In the lab, unstrained MoN (P63mc) shows a volume of 10.01 Å³/atom (diffraction). DFT (PBE) predicts that NiAs-type molybdenum mononitride (P6₃/mmc) ((0001) biaxial strain, ε = +2.25%) has a volume of 10.4 Å³/atom.

MS2 predicts that HfNbIr2O8 (C2/m) has a density of states within about 0.4 eV of the Fermi level of 0.279 states/eV per atom.

DFT-LDA gives VTa₂N₃ (R32) a calculated band gap of 0.00 eV.

optB88-vdW gives PtNi2Al3 (Fmm2) (-2.4% uniaxial strain along [100]) a calculated band gap of 0.00 eV.

DFT (PBE) predicts that Sn₄Cu₃Ag₇Pd₂ (Pm) (uniaxial strain ∥ [001]: -2.4%) has a calculated band gap of 0.00 eV.

PW91 predicts that RuCo (P3m1) has a net magnetic moment of 0.58 μB/atom.

DFT (PBE) gives Be₃Cd₅Te₈ (Cm) a density of 5.463 g/cm³, a mean distance to the nearest neighbour of 2.613 Å, a lattice constant a of 29.02 Å, a lattice constant b of 4.386 Å, a lattice constant c of 7.730 Å and a β of the conventional cell of 95.93 °.

DFT-LDA gives HfGe4SiN8 (R3m) (+1.6% biaxial strain in the (10-10) plane) a calculated band gap of 1.60 eV.

DFT (PBE) gives Ni₆TaHf (P6̄m2) a volume of 12.6 Å³/atom.

PET-MAD-S 1.6 (machine-learned potential) gives TiSi (Cmmm) (+1.6% uniaxial strain along [001]) a lowest optical phonon at the zone centre (negative if imaginary) of 160.4 cm⁻¹.

In the lab, Cu3BaO4 (Cmmm) shows a = 5.54, b = 10.97, c = 3.94 Å (diffraction, on the paper's own axes). DFT-LDA gives Cu₃BaO₄ (Cmmm) ((001) biaxial strain, ε = +1%) a lattice constant a of 5.474 Å, a lattice constant b of 10.96 Å, a lattice constant c of 3.813 Å, a density of 5.692 g/cm³, a mean distance to the nearest neighbour of 2.011 Å and a shortest distance from O to its first shell of neighbours of 1.896 Å.

DFT (r2SCAN) gives AlGaIr₄Be₂ (R3̄m) ((0001) biaxial strain, ε = +0.8%) a strain normal to the (0001) plane of -0.667 %.

When unstrained ScAlO3 (Pnma) is measured, the volume is 9.30 Å³/atom (283 K, diffraction). SevenNet-l3i5 (machine-learned potential) gives scandium orthoaluminate (ScAlO₃) (Cm) (uniaxial strain ∥ [100]: -0.8%) a volume of 11.0 Å³/atom.

DFT (PBEsol) predicts that VSi₅C₆ (P4̄m2) (at 5 GPa) has a volume of 10.3 Å³/atom.

DFT (PBE) gives Cu₂CdMgO₄ (Pm) (remark: doubtful: the cell isn't fully relaxed) a density of states within about 0.2 eV of the Fermi level of 0.898 states/eV per atom and a largest spin moment on one atom of 0.015 μB.

DFT (PBEsol) predicts that a 2D sheet of Ga₄Te₂SeS (uniaxial strain of +2% parallel to the shortest primitive vector, no Poisson relaxation) (remark: doubtful) has an ionization energy of 5.57 eV.